Simulation summary

When Zn2AuGaTe4 (I-42m) (temperature: 300) is calculated with r2SCAN, the lattice thermal conductivity κL in the c direction at 300 K from the phonon BTE with the r2SCAN functional is 1.31 W m-1 K-1.

We ran r2SCAN+rVV10 on HfSeS2 (P2_1/m) (temperature: 300) and found that its lattice thermal conductivity κL in the c direction at 300 K from the phonon BTE with the r2SCAN functional is 1.57 W m-1 K-1.

We ran r2SCAN+rVV10 on CuBe2GaTe4 (I-4) (temperature: 300) and found that its lattice thermal conductivity κL in the c direction at 300 K from the phonon BTE with the r2SCAN functional is 17.83 W m-1 K-1.

When LaHBr2 (R3m) (temperature: 300) is calculated with r2SCAN+rVV10, the lattice thermal conductivity κL in the c direction at 300 K from the phonon BTE with the r2SCAN functional is 1.30 W m-1 K-1.

When Mg2GaSbN4 (Pmn2_1) (temperature: 300) is calculated with r2SCAN, the lattice thermal conductivity κL in the c direction at 300 K from the phonon BTE with the r2SCAN functional is 62.62 W m-1 K-1.

We ran r2SCAN+rVV10 on NbV3O4(AsO4)4 (P4) (temperature: 300) and found that its lattice thermal conductivity κL in the c direction at 300 K from the phonon BTE with the r2SCAN functional is 3.24 W m-1 K-1.

When Zn2Te3O8 (C2/c) (temperature: 300) is calculated with r2SCAN, the lattice thermal conductivity κL in the c direction at 300 K from the phonon BTE with the r2SCAN functional is 1.97 W m-1 K-1.

We ran r2SCAN on thortveitite (Sc2Si2O7) (C2/m) (temperature: 300) and found that its lattice thermal conductivity κL in the c direction at 300 K from the phonon BTE with the r2SCAN functional is 11.83 W m-1 K-1 and its r2SCAN lattice thermal conductivity to linear CTE ratio κL/α at 300 K is 4.04 MW/m. In the lab, Sc2Si2O7 (C2/m) shows a thermal conductivity of 9.3 W/(m K) (polycrystal, 295 K, steady-state thermoreflectance).

We ran r2SCAN on ZnSnN2 (Pmc2_1) (temperature: 300, grain: 20) and found that its lattice thermal conductivity κL in the c direction at 300 K from the phonon BTE with the r2SCAN functional is 51.83 W m-1 K-1.

We ran r2SCAN on NaYCd2S4 (P-3m1) (temperature: 300) and found that its lattice thermal conductivity κL in the c direction at 300 K from the phonon BTE with the r2SCAN functional is 1.95 W m-1 K-1.

When CsAsTe (P-421c) (temperature: 300) is calculated with r2SCAN+rVV10, the lattice thermal conductivity κL in the c direction at 300 K from the phonon BTE with the r2SCAN functional is 0.14 W m-1 K-1.

We ran r2SCAN on La6(B3O9)(BO3)3 (Pm) (temperature: 300) and found that its lattice thermal conductivity κL in the c direction at 300 K from the phonon BTE with the r2SCAN functional is 1.83 W m-1 K-1.

We ran r2SCAN+rVV10 on IrGeAs (Pmn2_1) (temperature: 300) and found that its lattice thermal conductivity κL in the c direction at 300 K from the phonon BTE with the r2SCAN functional is 24.05 W m-1 K-1.

We ran r2SCAN on Cu7AgP16 (P1) (temperature: 300) and found that its lattice thermal conductivity κL in the c direction at 300 K from the phonon BTE with the r2SCAN functional is 0.92 W m-1 K-1.

We ran r2SCAN+rVV10 on ScSbS3 (Pnma) (temperature: 300) and found that its lattice thermal conductivity κL in the c direction at 300 K from the phonon BTE with the r2SCAN functional is 1.57 W m-1 K-1.

When KLi2Ba4Fe2H15 (P-3m1) (temperature: 300) is calculated with r2SCAN, the lattice thermal conductivity κL in the c direction at 300 K from the phonon BTE with the r2SCAN functional is 2.82 W m-1 K-1.